AlAs4In4P (Imm2, No. 44), uniaxial strain ∥ [100]: +2%
functional: SOGGA11
volume: 27.2 Å³ per atom

hafnium tantalum carbide HfTa2C3 (Immm, No. 71)
functional: DFT-HSE06
formation energy: -0.88 eV per atom

orthorhombic PdTi martensite, (100) plane strained biaxially by +1.2%
functional: HSE12
volume: 15.5 Å³ per atom
expt.: unstrained PdTi (Pm-3m): volume 16.08 Å³/atom (diffraction)

In4SnO8 (C2/m), -1.6% uniaxial strain along [001]
functional: r²SCAN+rVV10
energy relative to the unstrained cell: 1.182 meV/atom
uniaxial stress, positive in tension: -1.638 GPa

sodium azide (I4/mcm, No. 140)
functional: DFT (LDA)
mean electronic relative permittivity: 2.880
long-wavelength refractive index (mean over directions): 1.697
birefringence (extraordinary less ordinary index): -0.316
lowest optical phonon at the zone centre (negative if imaginary): 143.4 cm⁻¹
expt.: NaN3 (R-3m): electronic permittivity 2.2, refractive index 1.38 (in the basal plane), size of the birefringence 0.36 (at 589 nm)

nickel orthosilicate spinel, (110) plane strained biaxially by +1.6%
functional: DFT-r2SCAN
calculated band gap: 2.29 eV

Mg4SSe2Te (P-4m2, No. 115)
functional: DFT (LDA)
remark: without LO-TO splitting
highest zone-center phonon frequency: 341 cm⁻¹

AlGaIn2P3Sb (Cm, No. 8)
functional: OFR2
volume: 24.7 Å³ per atom

C5Mo2Si3 (R3m, No. 160), uniaxial strain ∥ [0001]: -1.5%
functional: DFT-r2SCAN
density of states within about 0.2 eV of the Fermi level: 0.301 states/eV per atom
energy relative to the unstrained cell: 3.487 meV/atom
uniaxial stress, positive in tension: -6.505 GPa

Ca-Au-Sn compound Ca2AuSn (P4/mmm, No. 123)
functional: PET-OMAD-S (machine-learned potential)
remark: without LO-TO splitting
highest zone-center phonon frequency: 185 cm⁻¹

As3Ga6N2P (P3m1, No. 156)
functional: DFT-PBEsol
bulk modulus: 87 GPa

CaZnSi (I41md)
functional: SevenNet-l3i5 (machine-learned potential)
formation energy: -0.44 eV per atom

S3TaTeW (P3m1, No. 156), uniaxial strain ∥ [1-100]: +1%
functional: rVV10
remark: without LO-TO splitting
highest zone-center phonon frequency: 374 cm⁻¹

lead mercury zinc selenide PbHg2ZnSe4 (Pm, No. 6)
functional: PET-MAD-S 1.6 (machine-learned potential)
remark: without LO-TO splitting
highest zone-center phonon frequency: 202 cm⁻¹

ordered W0.25Mo0.75C (P-6m2, No. 187)
functional: PET-OMAD-S (machine-learned potential)
remark: without LO-TO splitting
highest zone-center phonon frequency: 678 cm⁻¹

CdS3SeZn3 (Pmm2, No. 25)
functional: DFT-PBEsol
mean electron effective mass: 0.13 electron masses

calcium manganese oxide CaMn2O8 (P-3m1, No. 164)
functional: optB86b-vdW+U
volume: 14.4 Å³ per atom

titanium molybdenum germanide Ti3MoGe2 (P2/m, No. 10)
functional: MACE-MPA-0 (machine-learned potential)
volume: 15.4 Å³ per atom

platinum digermanide (Pnnm, No. 58)
functional: DFT-PBEsol
electron-phonon coupling constant λ: 0.408
electrons' mean free path at 300 K: 7.603 nm

MnFe2Al3 (P4/mmm), at 8 GPa
functional: PET-OMat-S (machine-learned potential)
remark: without LO-TO splitting
highest zone-center phonon frequency: 369 cm⁻¹

sodium aurate (C2/m, No. 12)
functional: DFT-HSE06
calculated band gap: 2.97 eV

zirconium nitride Zr2N (P-3m1, No. 164)
functional: r²SCAN+SOC
density of states within about 0.2 eV of the Fermi level: 0.901 states/eV per atom
mean Fermi velocity: 2.677 10⁵ m/s

Sr2TaNbF14 (Pm)
functional: DFT (LDA)
remark: doubtful: it includes the strain energy of another functional's geometry
formation energy: -3.74 eV per atom

BCa2Co2Si (Immm, No. 71), -3% biaxial strain parallel to (100), zero out-of-plane strain
functional: DFT-r2SCAN
density of states within about 0.2 eV of the Fermi level: 0.436 states/eV per atom
energy relative to the unstrained cell: 21.83 meV/atom
mean in-plane stress, positive in tension: -7.112 GPa